Simulation summary

| Compound | Space group | Case | Theory | Result | expt. |
|---|---|---|---|---|---|
| Rb₃Mn₂P₂F | I4/mmm | - | r2SCAN | calculated direct band gap 0.31 eV | - |
| half-Heusler LiZnAs | F-43m | - | DD-r²SCANH with spin-orbit coupling | minimum direct energy gap less the fundamental gap with the dielectric-dependent hybrid DD-r²SCANH 0.00 eV | - |
| FeCrF₆ | R3̄ | - | r²SCAN+U | net spin moment 0.25 μ_B/atom | - |
| cubic perovskite CsMnCl₃ | - | - | PBE | net spin moment 0.00 μ_B/atom | - |
| LaScF₆ | Fm3̄m | - | r²SCAN+U | volume per atom 20.6 Å^3/atom | - |
| CsTl₃F₄ | R3m | - | r2SCAN | volume per atom 24.6 Å^3/atom | - |
| Sr₃Cr₂O₅ | Immm | double counting: following, kelvin: 600 | PBEsol+DMFT at 600 K, paramagnetic | E_g (DMFT, paramagnetic) 1.9 eV; largest long-time local moment (z component, paramagnetic DMFT) 3.8 μ_B; largest equal-time local moment ⟨m_z²⟩^(1/2) from dynamical mean-field theory (DMFT) 3.88 μ_B | - |
| full-Heusler Co₂FeAl | - | - | PBE | maximum local magnetic moment 2.76 μ_B; μ_0M 1.26 T; unsigned degree of spin polarisation at E_F 83 %; energy of the lowest non-ferromagnetic order relative to the ferromagnetic state 145 meV per magnetic atom | saturation magnetisation 1.23 T (bulk); CoFe0.5Al0.5 (Pm-3m): ordered moment 2.68 μB (film, 10 nm, for Fe, 300 K, XMCD sum rules) |